Simulation summary

CaAu4In2 [I4/mmm] was studied in PBEsol, where its DOS near EF (about ±0.2 eV) equals 0.294 states/eV per atom.

Within r²SCAN, UCoGa5 [P4/mmm] (+1% uniaxial strain along [001]) is found to have a cell length a of 4.191 Å, a lattice parameter c of 6.694 Å, a crystallographic density Dx of 9.119 g/cm3, a mean distance to the closest neighbouring atom of 2.595 Å, a d_min(Co–first shell) of 2.457 Å and a largest Co–ligand distance in the first coordination shell of 2.457 Å. As measured, unstrained UCoGa5 (HoGa5Co type, P4/mmm) has a density of 8.88 g/cm³ (single crystal, X-ray density, X-ray diffraction). As measured, unstrained UCoGa5 (P4/mmm) has a = 4.233, c = 6.723 Å (diffraction).

Within HSE06, PtRh4 [I4/m] is found to have a lowest zone-centre optic mode frequency (negative when imaginary) of 160.0 cm^-1.

CuGa2PS2 [I-4m2] was studied in TM, where its cell volume per atom equals 19.0 Å3/atom.

Within r2SCAN+rVV10, RuCu11 [C2/m] is found to have a cell volume per atom of 11.5 Å3/atom.

HfNi7 [P-6m2] was studied in PBEsol (remark: doubtful), where its spin polarisation in the vicinity of the Fermi level equals -42.75 %.

Within r2SCAN+D3(BJ), ordered ZrS1.2Te0.8 [P3m1] is found to have a formation energy per atom of -1.53 eV/atom.

Within r²SCAN, WMo2 [P-1] is found to have a computed band gap of 0.00 eV.

Within BEEF-vdW, Ti3Au3Zn3Al2Ga [P-1] (P-1 order with 44% unlike pairs) (remark: doubtful: it includes the strain energy of another functional's geometry) is found to have a formation energy per atom of -0.32 eV/atom.

Within PET-MAD-S 1.6 (machine-learned potential), GeSe2 [I-42d] (on the lattice of GeS2) is found to have a GH of 16.77 GPa, a VRH Young's modulus of 43.93 GPa, a second-order elastic constant C11 of 64.44 GPa, a second-order elastic constant C12 of 10.73 GPa, a second-order elastic constant C13 of 42.84 GPa and a second-order elastic constant C33 of 58.27 GPa. Experiment gives unstrained GeSe2 (amorphous) a shear modulus of 11 GPa and a Young's modulus of 27.5 GPa.

ordered Mg0.4Cd0.6Se0.8Te0.2 [Imm2] was studied in MACE-MPA-0 (machine-learned potential), where its lowest zone-centre optic mode frequency (negative when imaginary) equals 32.76 cm^-1.

Within r2SCAN+rVV10, Al2Te2S3 [C2/m] is found to have a formation energy per atom of -0.65 eV/atom.

Within HSE06+D3, SnGe2SSe5 [Cm] (+1.6% biaxial strain in the (001) plane) is found to have a cell volume per atom of 24.4 Å3/atom.

Within BLYP, ScGe3O6H3 [R3m] (at 3 GPa) is found to have a directionally averaged hole effective mass (harmonic mean) of 3.500 m₀.

Within WC, ZrAgAl [P-62m] is found to have a computed band gap of 0.00 eV.

Within r²SCAN, FeIr3 [Pm-3m] (+0.75% uniaxial strain along [110]) is found to have a DOS near EF (about ±0.4 eV) of 0.907 states/eV per atom and a maximum site-projected spin moment of 3.104 μ_B.

Within r²SCAN, Heusler MnCo2Si [Fm-3m] (-1.2% biaxial strain in the (001) plane) is found to have a net magnetization of 1.25 μB per atom. In the lab, unstrained MnCo2Si (Heusler L2_1, Fm-3m) shows a saturation moment per atom of 1.25 μB (low temperature magnetometry).

Within MACE-MPA-0 (machine-learned potential), Ca2CdSbBi [Cmc21] is found to have a B0 of 35 GPa.

LaLiCdAs2 [P3m1] (+0.75% biaxial strain in the (0001) plane) was studied in r²SCAN, where its directionally averaged hole effective mass (harmonic mean) equals 0.260 m₀, its strain energy Es equals 0.986 meV/atom and its average in-plane stress (tensile positive) equals 0.869 GPa.

ordered PbMg0.5Zn0.5S2 [Pm] (on the lattice of Pb2MgZnSe4) was studied in DSH (remark: doubtful: a control may not isolate what it is meant to, or may not be quite as described), where its computed band gap equals 3.52 eV.

Within rVV10, CoMnO2F2 [Cmmm] (remark: not the ground state) is found to have a formation energy per atom of -1.78 eV/atom.

ordered AgAl0.25Ga0.75S2 [C2] was studied in WC (remark: doubtful: it includes the strain energy of another functional's geometry), where its formation energy per atom equals -0.57 eV/atom.

ordered In0.25Sc0.75N [R3m] was studied in PBEsol, where its directionally averaged hole effective mass (harmonic mean) equals 0.620 m₀.

Sr2UCu2S5 [C2/m] (+1.5% shear strain between [001] and [010]) was studied in PBEsol, where its mean distance to the closest neighbouring atom equals 2.454 Å, its d_min(Sr–first shell) equals 2.914 Å and its largest Sr–ligand distance in the first coordination shell equals 3.571 Å.

Ta2Se [C2/m] was studied in PBEsol, where its cell volume per atom equals 18.0 Å3/atom. Experiment gives Ta2Se (P4/nmm) a volume of 18.67 Å³/atom (diffraction).

Within r²SCAN, Zr5In3 [Cmmm] is found to have a DOS near EF (about ±0.2 eV) of 0.847 states/eV per atom.

Within r²SCAN, InAl4P4N [Imm2] is found to have a crystallographic density Dx of 3.132 g/cm3, a mean distance to the closest neighbouring atom of 2.272 Å, a cell length a of 3.749 Å, a length of lattice vector b of 3.842 Å, a lattice parameter c of 26.55 Å and an avg. NN distance at the N site (4 neighbors) of 2.142 Å.

Within PBEsol, Cs3RbI4 [Im-3m] is found to have a directionally averaged hole effective mass (harmonic mean) of 1.017 m₀, a GH of 7.91 GPa, a VRH Young's modulus of 19.72 GPa, a second-order elastic constant C11 of 25.84 GPa and a second-order elastic constant C12 of 6.56 GPa.

Within HSEsol, Ti2BiSb3 [Fmm2] is found to have a computed band gap of 0.00 eV.

Within LDA, CO2 [P42/mnm] (at 0.5 GPa) (remark: without LO-TO splitting) is found to have an ω_max(Γ) of 2390 cm^-1. When CO2 (alpha-CO2 (cubic), Pa-3) is measured, the highest zone-centre phonon is 2344 cm⁻¹ (film, 65 K, infrared transmission spectroscopy).

CuBiO2 [P21/m] (-0.75% biaxial strain in the (001) plane) was studied in PBEsol, where its computed lowest direct band-gap energy E_dir equals 1.168 eV.

Pb2SnS3 [Pmmn] (+1% biaxial strain in the (001) plane, other dimensions held) was studied in PBEsol, where its strain energy Es equals 2.300 meV/atom and its average in-plane stress (tensile positive) equals 1.498 GPa.